Calculated properties

| formula | space group | case | method | remark | result | observed |
|---|---|---|---|---|---|---|
| Co3Ga3MnPb | R3, No. 146 | under biaxial strain of +2% in the (0001) plane | DFT-PBEsol | - | cell length a 6.893 angstrom; unit cell dimension c 8.185 angstrom; ρ_calc 9.587 g/cm3; nearest-neighbor distance averaged over all atoms 2.452 angstrom; minimum first-shell distance around Pb 2.601 angstrom; longest Pb–X distance (X = first-shell neighbor) 3.189 angstrom | - |
| Br6CdCs2Pb | Fm-3m, No. 225 | under biaxial strain of -2% in the (001) plane | PBE+D3(BJ) | - | volume per atom 37 Å³ per atom | - |
| rhombohedral germanium(II) telluride | - | - | DFT-HSE06 | - | calculated band gap 0.6 eV | optical gap = 0.5 eV |
| orthorhombic tridymite (silicon(IV) oxide) | C222_1, No. 20 | under biaxial strain of -2% in the (001) plane | Tersoff (force field) | - | volume per atom 15 Å³ per atom | unstrained SiO2 (C2221): volume = 15.08 Å³/atom (diffraction) |
| Cd4SSeTe2 | Pm, No. 6 | under biaxial strain of -1.5% in the (001) plane | PET-OMat-S (machine-learned potential) | without LO-TO splitting | highest-frequency Γ mode without LO–TO splitting 247 cm⁻¹ | - |
| triiron silicide | Pm-3n, No. 223 | - | DFT-PBE | - | D(E) averaged from about 0.2 eV below to about 0.2 eV above EF 0.793 states/eV per atom; near-EF spin polarization -4.54 %; highest spin magnetic moment among all atomic sites 2.091 μ_B | Fe3Si (Fm-3m): ordered moment = 2.2 μB (for Fe, the larger of two, with eight Fe neighbours) |
| AuMn2FeO4 | Pmmm | - | DFT (LDA) | - | enthalpy of formation -0.9 eV per atom | - |
| B2 NiMn | Pm-3m | - | DFT-PBE | - | D(E) averaged from about 0.2 eV below to about 0.2 eV above EF 0.760 states/eV per atom; Fermi velocity averaged over the Fermi surface 3.256 10⁵ m/s; near-EF spin polarization -63.24 %; highest spin magnetic moment among all atomic sites 3.520 μ_B | - |
| O6PbSrTi2 | Pmm2, No. 25 | 12 GPa | PET-MAD-S 1.6 (machine-learned potential) | - | volume per atom 11 Å³ per atom | - |
| pyrite platinum diphosphide | - | - | DFT-PBE | - | enthalpy of formation -0.7 eV per atom | - |
| hexagonal germanium oxide | - | - | SevenNet-0 (machine-learned potential) | - | volume per atom 14 Å³ per atom | volume = 13.53 Å³/atom (diffraction) |
| Al4B2N3Sb3 | P3m1, No. 156 | - | DFT-r2SCAN | - | D(E) averaged from about 0.4 eV below to about 0.4 eV above EF 0.243 states/eV per atom | - |